First-principles data

1. Cd6S3Se2Te [P3m1]: LDA (VWN) calculated energy band gap 0.00 eV
2. zinc blende CdTe, uniaxially strained by -4.5% along [111], zero transverse strain: PBE calculated energy band gap 0.59 eV [expt.: unstrained CdTe (cubic, F-43m): band gap 1.45 eV]
3. ordered SnS1.75Se0.25 [P3m1], +3% uniaxial deformation along [0001]: PBEsol+D3(BJ) calculated energy band gap 0.49 eV
4. YGaAl2N4 [C2/m], -0.5% uniaxial deformation along [100]: LAK (remark: doubtful: it relaxed to a cell whose proportions differ from the given one's by over 8%) calculated energy band gap 2.44 eV
5. GaHg [P2_13]: rev-vdW-DF2 calculated energy band gap 0.00 eV
6. Mg2Si [Fm-3m]: r2SCAN calculated energy band gap 0.44 eV [expt.: band gap 0.77 eV (antifluorite, 0 K, indirect)]
7. SnS2 [I4/m]: GLLB-SC calculated energy band gap 1.34 eV [expt.: SnS2 (P-3m1): band gap 2.28 eV (single crystal, 300 K, indirect, XPS and IPES)]
8. Ca5ZnO6 [P-6m2]: HSE06@PBE calculated energy band gap 3.78 eV
9. SbTe4 [P4/mcc], (001) biaxial strain, ε = +2.4%: PBEsol calculated energy band gap 0.00 eV
10. TeSe [C2], C2 site ordering, fraction of unlike pairs = 100%: HSEsol calculated energy band gap 0.51 eV [expt.: Se0.5Te0.5 (alloy, P3121): optical gap 0.75 eV (approximate, nominal composition, optical absorption)]
11. BP [P-6m2]: HSE06 calculated energy band gap 0.00 eV [expt.: BP (F-43m): band gap 2.0 eV (300 K)]
12. ordered In0.5Ga0.5P0.5Sb0.5 [P3m1], (0001) biaxial strain, ε = -1.2%: LDA calculated energy band gap 0.00 eV
13. ZrHfMn [Imma]: r²SCAN+rVV10 calculated energy band gap 0.00 eV
14. Sr2ZrRuO6 [P4/mcc]: PBE calculated energy band gap 0.00 eV
15. SnSi11 [Cm]: GFN1-xTB (tight binding) calculated energy band gap 0.40 eV
16. cubic RbPbBr3 [Pm-3m]: PBEsol calculated energy band gap 1.45 eV
17. AgTa3O8 [Pmmn]: PBEsol calculated energy band gap 1.46 eV
18. ZrO2 [Pbcn]: PBE calculated energy band gap 4.14 eV [expt.: ZrO2 (phase not stated): band gap 5.6 eV]
19. NiP2 [Pnnm]: AM05 calculated energy band gap 0.00 eV [expt.: NiP2 (C2/c): band gap 0.73 eV (optical absorption edge at room temperature)]
20. ordered W0.5Mo0.5O3 [P4/mmm], external pressure of 4 GPa: vdW-DF-cx calculated energy band gap 0.00 eV
21. TiO2 [P4_2/nmc], keeping the HfO2 lattice: GLLB-SC calculated energy band gap 3.53 eV [expt.: unstrained TiO2 (phase not stated): band gap 3.2 eV (pure)]
22. Hf2CrN3 [I4/mmm]: TPSS calculated energy band gap 0.00 eV
23. Er [Fm-3m], -1.6% uniaxial deformation along [001]: r²SCAN+D4 calculated energy band gap 0.00 eV [expt.: unstrained Er (hcp): band gap 0 eV (metallic, no gap)]
24. Ni4AgCuSn2 [R-3m], +1.5% uniaxial deformation along [0001]: PBEsol calculated energy band gap 0.00 eV